{"formula": "SbInSe₂", "sg": "Cm, No. 8", "xc": "r2SCAN", "volumetric mass density [g cm⁻³]": 5.632, "mean nearest-neighbour (NN) spacing [Å]": 2.898, "unit-cell parameter a [Å]": 7.090, "b-axis lattice constant [Å]": 4.093, "length of lattice vector c [Å]": 8.360, "conventional-cell β [deg]": 106.4}
{"formula": "tetragonal yttrium disilicide", "case": "+0.5% biaxial strain in the (001) plane", "xc": "r2SCAN-L", "mean atomic volume [Å³/atom]": 19.1, "observed": "unstrained YSi2 (P6/mmm): volume = 17.53 Å³/atom (diffraction)"}
{"formula": "HfSn2S5Se", "sg": "Cm", "case": "-1.5% uniaxial strain along [001]", "xc": "r2SCAN+D3(BJ)", "strain energy per atom [meV atom⁻¹]": 0.498, "axial stress under uniaxial loading (tensile positive) [GPa]": -0.475}
{"formula": "ordered Ga₀.₅Al₀.₅Sb", "sg": "R3m, No. 160", "xc": "PBEsol", "Voigt–Reuss–Hill shear modulus [GPa]": 29.92, "aggregate Young's modulus Y (VRH) [GPa]": 75.53, "energy difference ΔE with respect to the P4̄m2 phase [meV atom⁻¹]": -2.25, "Poisson's ratio νH in the Hill approximation": 0.262, "estimated Vickers hardness (empirical correlation) [GPa]": 4.518, "observed": "Ga0.5Al0.5Sb (alloy, F-43m): Knoop hardness = 335 kgf/mm² (polycrystal)"}
{"formula": "Hg₂SnGeAs₄", "sg": "I4̄, No. 82", "xc": "PET-MAD-S 1.6 (machine-learned potential)", "bulk modulus K [GPa]": 59}
{"formula": "Zr₂Pt₂Se₇Te", "sg": "P3m1, No. 156", "case": "+1.5% uniaxial strain along [1-100]", "xc": "optB86b-vdW", "D(E) averaged from about 0.4 eV below to about 0.4 eV above EF [states/eV per atom]": 0.280}
{"formula": "beryllium cadmium zinc selenide Be₂CdZnSe₄", "sg": "Amm2, No. 38", "xc": "PET-MAD-S 1.6 (machine-learned potential)", "softest optical mode frequency at q = 0 (negative if unstable) [cm-1]": 51.53}
{"formula": "ordered Hg₀.₂₅Cd₀.₇₅Te", "sg": "Amm2, No. 38", "xc": "CHGNet 0.3.0 (machine-learned potential)", "mean atomic volume [Å³/atom]": 36.7}
{"formula": "Pb3SiO6", "sg": "R-3", "xc": "MACE-MPA-0 (machine-learned potential)", "bulk modulus K [GPa]": 130}
{"formula": "AgAuCdSiS₄", "sg": "I4̄, No. 82", "xc": "PET-OMat-S (machine-learned potential)", "max. Γ phonon freq. (computed cell) [cm-1]": 471.4}
{"formula": "InAl₃PSb₃", "sg": "R3m, No. 160", "xc": "HSE06", "calculated minimum vertical band gap [eV]": 1.002}
{"formula": "V3Au2", "sg": "I4/mmm", "xc": "HSE12", "D(E) averaged from about 0.2 eV below to about 0.2 eV above EF [states/eV per atom]": 0.449}
{"formula": "Hg4ZnS2Te3", "sg": "R3m", "xc": "PET-MAD-S 1.6 (machine-learned potential)", "mean atomic volume [Å³/atom]": 30.2}
{"formula": "intermetallic MgIrNiGa", "sg": "I4̄m2, No. 119", "xc": "BEEF-vdW", "remark": "doubtful: it relaxed to a cell whose proportions differ from the given one's by over 8%", "D(E) averaged from about 0.4 eV below to about 0.4 eV above EF [states/eV per atom]": 0.372}
{"formula": "Co4Ni5", "sg": "I4/mmm", "xc": "HSE06", "formation energy per atom [eV/atom]": -0.12}
{"formula": "Eu₄MgSe₂Te₃", "sg": "R3m, No. 160", "xc": "r2SCAN", "D(E) averaged from about 0.2 eV below to about 0.2 eV above EF [states/eV per atom]": 1.082, "spin polarization P close to the Fermi level [%]": 99.88, "largest atomic spin magnetic moment [μ_B]": 6.927}